| Compound | Symmetry | System | Theory | Remark | Result | lab value |
|---|---|---|---|---|---|---|
| ZnSiO₃ | R32 | -1.5% biaxial strain in the (0001) plane, other dimensions held | DFT-PBEsol | - | mean nearest-neighbour (NN) spacing 1.822 angstrom; minimum distance from O to its nearest neighbors 1.774 angstrom; distance from oxygen to the furthest atom in its first coordination sphere 1.926 angstrom | - |
| scandium palladium antimonide ScPd₅Sb | P4/mmm | - | DFT-r2SCAN | - | N(E) within ~0.2 eV of E_F 0.208 states/eV per atom | - |
| calcium cobalt oxide Ca₂CoO₃ | C2/m | - | PET-OMat-S (machine-learned potential) | not the ground state | average volume per atom 12.7 A^3/atom | Ca2CoO3 (Cm): volume 19.71 Å³/atom (diffraction) |
| hafnium selenide HfSe₂ | Pca2₁ | - | DFT-HSE06 | - | average volume per atom 22.6 A^3/atom | - |
| copper gallium aluminum telluride CuGa₄AlTe₈ | P4̄2m | - | GW (G₀W₀@PBEsol) | - | theoretical energy gap 0.69 eV | - |
| C₅H₄N₂O₃S₂ | P1̄ | -1.2% biaxial strain in the (001) plane | CAM-B3LYP | - | theoretical energy gap 5.97 eV | - |
| C₁₀H₁₄O₄Pt | P1̄ | - | r²SCAN+rVV10+SOC | - | average volume per atom 9.0 A^3/atom | volume 9.54 Å³/atom (200 K, diffraction) |
| SiO₂ | P4₂/mnm | on the lattice of GeO2 | DFT-PBEsol | - | electron band mass 0.29 mₑ | SiO2 (amorphous): electron mass 0.5 m_e (film, tunnelling effective mass, thermally grown thin oxide, Fowler-Nordheim tunnelling) |
| Co-Sn compound Co₂Sn₃ | C2/m | - | PET-OMat-S (machine-learned potential) | - | G_VRH 31.66 GPa; E_VRH 84.80 GPa; structural energy difference relative to the P63/mmc form 78.63 meV/atom; ν (Hill average) 0.339; speed of sound (longitudinal, polycrystalline) 4.011 km s⁻¹; shear sound speed (polycrystalline) 1.978 km s⁻¹ | - |
| iron aluminum silicide Fe₉Al₂Si | P3̄m1 | - | DFT-r2SCAN | - | magnetic moment per atom 1.80 μB per atom | - |
| Na₂CN₂ | C2/m | -1% biaxial strain in the (001) plane | DFT-HSE06 | doubtful | direction-averaged hole mass m_h (harmonic mean) 1.956 mₑ | - |
| K6OSe2 | P-3m1 | +1.5% shear strain between [1-100] and [0001] | HSE06+BSE | - | lowest direct exciton binding energy 0.684 eV; lowest bright exciton energy 2.009 eV | - |